DFT results

At the DFT-r2SCAN level, Cs2 F6 Na1 Rh1 (Fm-3m, cubic) (+3% biaxial strain in the (001) plane) shows a volume of 17 Å³ per atom.
According to OFR2, Mo1 Pd1 (Pmma, orthorhombic) has a volume of 15 Å³ per atom.
According to PET-OMAD-S (machine-learned potential), B1 N3 Sc2 (C2/m, monoclinic) has a volume of 11 Å³ per atom.
At the SevenNet-0 (machine-learned potential) level, Ga1 In1 O7 Zn4 (P63/mmc, hexagonal) (-2.4% biaxial strain in the (11-20) plane) shows a volume of 12 Å³ per atom.
At the SevenNet-0 (machine-learned potential) level, Ni1 Si2 V2 (Immm, orthorhombic) shows a volume of 13 Å³ per atom.
According to EAM (force field), Co3 Ni1 Pd2 Pt6 (P-1, triclinic) has a volume of 14 Å³ per atom.
At the DFT-PBEsol level, Br1 I1 Rb2 (R-3m, rhombohedral) shows a volume of 44 Å³ per atom.
According to DFT-r2SCAN, Cl6 Li1 Rb1 Sn1 (P312, trigonal) (at 1 GPa) has a volume of 28 Å³ per atom.
According to DFT-r2SCAN, V (Fd-3m, cubic) has a volume of 14 Å³ per atom. Measurements on V (Im-3m) find a volume of 13.89 Å³/atom (diffraction).
At the PET-MAD-S 1.6+D3(BJ) (machine-learned potential) level, Ga2 Ge1 N4 Zn1 (I-42m, tetragonal) shows a volume of 11 Å³ per atom.
According to DFT-PBEsol, Au2 B1 (P63/mmc, hexagonal) has a volume of 14 Å³ per atom.
At the DFT-r2SCAN level, InAlS2 (C2/c) shows a volume of 25 Å³ per atom.
According to SevenNet-l3i5 (machine-learned potential), Cs2ZrBr5I (I4mm) (+0.8% biaxial strain in the (100) plane) has a volume of 41 Å³ per atom.
According to MACE-MPA-0 (machine-learned potential), Cu4 Ga2 Ni5 Pt1 (C2/m, monoclinic) has a volume of 12 Å³ per atom.
At the DFT-HSE06 level, MgZn5S2Te4 (P3m1) shows a volume of 27 Å³ per atom.
At the DFT-r2SCAN level, SbAsN6 (R3) (+0.5% uniaxial strain along [11-20]) shows a volume of 12 Å³ per atom.